Formula & Space group & System & Method & Remark & Result & experiment \\
\hline
Cs2NaGaF6 & R-3m & holes & r²SCAN + spin-orbit coupling & The holes are so heavy that they may hop rather than move in bands, which the calculation assumes & peak τ-scaled power factor σS²/τ at 300 K 3.1 ×10¹⁰ W/(m K² s); peak τ-scaled power factor σS²/τ at 600 K 3.8 ×10¹⁰ W/(m K² s); peak τ-scaled power factor σS²/τ at 900 K 3.9 ×10¹⁰ W/(m K² s) & - \\
K4CuAgAs2 & C2/m & - & r²SCAN+rVV10 & - & mean on-site force constant Φii of K 29 N/m; mean on-site force constant Φii of Cu 82 N/m; mean on-site force constant Φii of Ag 75 N/m; mean on-site force constant Φii of As 98 N/m & - \\
Ag2CdSnTe2Se2 & Fmm2 & mobile holes (h⁺) & r²SCAN + spin-orbit coupling & The undoped crystal's own electrons and holes change the coefficient by 10 μV/K or more up to 10¹⁹ per cm³ at 300 K, up to 10²⁰ at 600 K and up to 10²⁰ at 900 K, and the second set's often at heavier doping and lower temperature too. Those values, of which some even have their sign reversed, hang on the gap, and on giving electrons and holes the same relaxation time. r2SCAN usually makes a gap too narrow. HSE06 gives these bands a gap of 0.35 eV & peak τ-scaled power factor σS²/τ at 300 K under the constraint abs(S) ≥ 100 μV K⁻¹ 9.2 ×10¹⁰ W/(m K² s) & - \\
calcium ferrite-type CaAl2O4 & - & n-type carriers & r²SCAN + spin-orbit coupling & - & Seebeck coefficient α for a doping density of 1e+18/cm³ at 300 K -507 μV/K; Seebeck coefficient α for a doping density of 1e+19/cm³ at 300 K -311 μV/K; Seebeck coefficient α for a doping density of 1e+20/cm³ at 300 K -135 μV/K; Seebeck coefficient α for a doping density of 1e+21/cm³ at 300 K -36 μV/K & - \\
CdInAsS & R3m & - & r²SCAN and r²SCAN+rVV10 & - & electronic part of the relative permittivity (εel) 8.55; lattice contribution to the permittivity ε_latt 3.53; RI 2.92; linear birefringence 0.213; reflectivity below the band gap 0.240; clamped-ion polarisability 18.2 Å³ per formula unit & - \\
Ba2ZnTeO6 & Fm-3m & - & DFT (r2SCAN) & without LO-TO splitting & top zone-centre optical mode 697 cm^-1 & - \\
Sr2CrO5 & C2/m & mobile holes (h⁺) & HSE06 + spin-orbit coupling & - & Seebeck coefficient α for a doping density of 1e+18/cm³ at 300 K 701 μV/K; Seebeck coefficient α for a doping density of 1e+19/cm³ at 300 K 503 μV/K; Seebeck coefficient α for a doping density of 1e+20/cm³ at 300 K 305 μV/K; Seebeck coefficient α for a doping density of 1e+21/cm³ at 300 K 109 μV/K & - \\
PdAs2O6 & P-31m & - & DFT (r2SCAN) & - & vibrational Helmholtz energy A_vib at 50 K 80 meV atom⁻¹; vibrational Helmholtz energy A_vib at 100 K 79 meV atom⁻¹; vibrational Helmholtz energy A_vib at 200 K 73 meV atom⁻¹; vibrational Helmholtz energy A_vib at 298 K 60 meV atom⁻¹; vibrational Helmholtz energy A_vib at 600 K -11 meV atom⁻¹; vibrational Helmholtz energy A_vib at 1000 K -160 meV atom⁻¹ & - \\
Na2PdH2 & I4/mmm & - & DFT (r2SCAN) & - & NN Pd–H separation 1.69 angstrom; NN Na–H separation 2.37 angstrom & - \\
BaTa2O6 & C2/m & at 600 K & DFT (r2SCAN) & - & cubic force at classical thermal amplitudes (% of harmonic) 21; percentage contribution of four-phonon processes to the scattering of heat-carrying phonons 14; percentage contribution of tunneling to thermal conductivity 14 & - \\
CoGe & Pnma & - & DFT (r2SCAN) & - & ⟨ωph⟩ 208 cm^-1; Debye temperature from the first moment of the phonon density of states 399 K; largest gap in the phonon spectrum 0 cm^-1; zero-point energy correction 38.7 meV atom⁻¹; constant-volume specific heat capacity at 298 K 0.347 J/g·K & CoGe (P213): Debye temperature 403 K (calorimetric, T^3 term of the low-temperature heat capacity) \\
Ba3BN3 & P4/mmm & - & HSE06 + spin-orbit coupling & - & intrinsic a-axis conductivity normalised by the relaxation time τ at 900 K 0.0032 ×10¹⁸ per Ω m s; undoped electrical conductivity over relaxation time along the c axis at 900 K 0.00062 ×10¹⁸ per Ω m s & - \\
MgBe2As2 & P-3m1 & at 300 K & DFT (r2SCAN) & - & phonon frequency at 50% of cumulative κ_lat (grain size 100 nm) 114 cm^-1; phonon frequency at 90% of cumulative κ_lat (grain size 100 nm) 192 cm^-1 & - \\
BaCaMn2O5 & P4/mmm & at 600 K & r²SCAN+U & - & lattice thermal conductivity along the a axis 5.1 W/m·K; lattice thermal conductivity along the b axis 5.1 W/m·K; κ_lat (c axis) 2.6 W/m·K & - \\
La2Ti2O7 & P21 & - & DFT (r2SCAN) & - & E_above_hull 0.0 meV atom⁻¹; cohesive energy Ec 7.01 eV atom⁻¹; crystal density 5.76 g/cm3 & density 5.6 g/cm³ \\
SrBr2 & P4/n & at 300 K & r²SCAN+rVV10 & - & lattice thermal conductivity along the a axis 0.63 W/m·K; lattice thermal conductivity along the b axis 0.63 W/m·K; κ_lat (c axis) 0.51 W/m·K & - \\
Ca11Fe2N10 & Cm & at 300 K & DFT (r2SCAN) & - & frequency ω at which the normalized cumulative κL reaches 50% 57 cm^-1; frequency ω at which the normalized cumulative κL reaches 90% 182 cm^-1 & - \\
LiCaUF8 & I-4 & - & r²SCAN+U & - & volume 13.6 A^3/atom & - \\
CsI2Br & Pnma & - & r²SCAN+rVV10 & - & average phonon frequency of the Cs atoms 54 cm^-1; average phonon frequency of the I atoms 74 cm^-1; average phonon frequency of the Br atoms 82 cm^-1 & - \\
Ba3Si2P4 & C2/c & - & r²SCAN+rVV10 & - & per-axis rms displacement of Ba atoms from equilibrium at 0 K 0.042 angstrom; per-axis rms displacement of Si atoms from equilibrium at 0 K 0.050 angstrom; per-axis rms displacement of P atoms from equilibrium at 0 K 0.054 angstrom & - \\
TiNb3O6 & R-3 & at 600 K & r²SCAN+U & - & lattice thermal conductivity along the a axis 5.3 W/m·K; lattice thermal conductivity along the b axis 5.3 W/m·K; κ_lat (c axis) 6.2 W/m·K & - \\
In2GeSe & I-42d & at 300 K & r²SCAN+rVV10 & - & frequency ω at which the normalized cumulative κL reaches 50% 30 cm^-1; frequency ω at which the normalized cumulative κL reaches 90% 76 cm^-1 & - \\
CaMgGeO4 & Pnma & at 300 K & DFT (r2SCAN) & - & frequency ω at which the normalized cumulative κL reaches 50% 69 cm^-1; frequency ω at which the normalized cumulative κL reaches 90% 172 cm^-1 & - \\
CaFe2Si4O12 & C2 & - & r²SCAN+U and HSE06 & signs depend on the cell's orientation & piezoelectric polarisation per unit strain, e34 -0.07 C m⁻²; piezoelectric polarisation per unit strain, e36 0.15 C m⁻² & - \\